Calculated properties

* TaCoNi2 (No. 123): r²SCAN+SOC density of states within about 0.2 eV of the Fermi energy 0.214 states/eV per atom
* ZnSc2HfO6 (No. 187): vdW-DF-cx (remark: doubtful: it includes the strain energy of another functional's geometry) formation energy per atom -3.1 eV/atom
* Rb2VBr5 (No. 107), ε_[001] = -1.6%, uniaxial: SevenNet-l3i5 (machine-learned potential) mean atomic volume 38 Å^3/atom
* Ta2CrFeRu2 (No. 12), ε_[100] = +1.5%, uniaxial: MACE-MPA-0 (machine-learned potential) mean atomic volume 15 Å^3/atom
* Mn3B4 (No. 71), -1% isotropic strain within the (010) plane: DFT-PBEsol mean atomic volume 8 Å^3/atom [measured: unstrained Mn3B4 (Immm): volume = 8.24 Å³/atom (diffraction)]
* Pt2Ga5 (R-3m): PET-OMAD-S (machine-learned potential) elastic constant C44 22.32 GPa, VRH Poisson's ratio 0.416, longitudinal acoustic velocity (polycrystalline average) 3.446 km/s, S-wave velocity of the polycrystalline material 1.310 km/s, Debye temperature (elastic) 169.8 K
* 2H-CuAlO2, ε_[11-20] = +0.8%, uniaxial: DFT-PBEsol mean atomic volume 10 Å^3/atom [measured: unstrained CuAlO2 (P63/mmc): volume = 9.99 Å³/atom (diffraction)]
* Hf3Zr3PtLi (No. 146): DFT-PBEsol mean atomic volume 20 Å^3/atom
* Sr3CaZr4O12 (No. 111): DFT-HSE06 calculated E_gap 5.3 eV
* Mg3HgAg2 (No. 123): SevenNet-0 (machine-learned potential) formation energy per atom -0.2 eV/atom
* alpha-PbO2-type GeO2: PBEsol+D3(BJ) calculated E_gap 1.9 eV [measured: GeO2 (rutile, P42/mnm): band gap = 4.68 eV (10 K, optical absorption)]
* Rh4NiCu (No. 156): TM net magnetization 0.3 μ_B/atom
* Pt3PdNi4 (P4mm): PET-OMat-S (machine-learned potential) formation energy per atom -0.1 eV/atom
* rock salt CdTe, -0.75% isotropic strain within the (111) plane: DFT-r2SCAN density of states within about 0.2 eV of the Fermi energy 0.412 states/eV per atom, average Fermi velocity 5.100 10⁵ m/s, elastic strain energy 0.880 meV per atom, average in-plane stress (σ_xx + σ_yy)/2 (tensile > 0) -0.571 GPa
* Nb4MnRu (No. 59): DFT-r2SCAN mean atomic volume 16 Å^3/atom
* CaPb2Te3 (No. 71), uniaxial [010] strain of +1%, laterally clamped: DFT-PBEsol effective mass of electrons 0.15 m_0